Calculated properties

- Nb4Se3 (R-3m): rev-vdW-DF2 mean atomic volume 18.4 Å^3/atom
- karelianite (V<sub>2</sub>O<sub>3</sub>): MACE-MPA-0 (machine-learned potential) (remark: doubtful: it relaxed to a cell whose proportions differ from the given one's by over 8%) mean atomic volume 10.7 Å^3/atom; vs lab value: volume 9.88 Å³/atom (diffraction)
- low quartz (SiO<sub>2</sub>), +0.75% isotropic strain within the (0001) plane: PBE mean atomic volume 13.6 Å^3/atom; vs lab value: unstrained SiO2 (P3221): volume 12.56 Å³/atom (diffraction)
- AlB5N6 (P3m1): MACE-MPA-0 (machine-learned potential) formation energy -1.03 eV atom⁻¹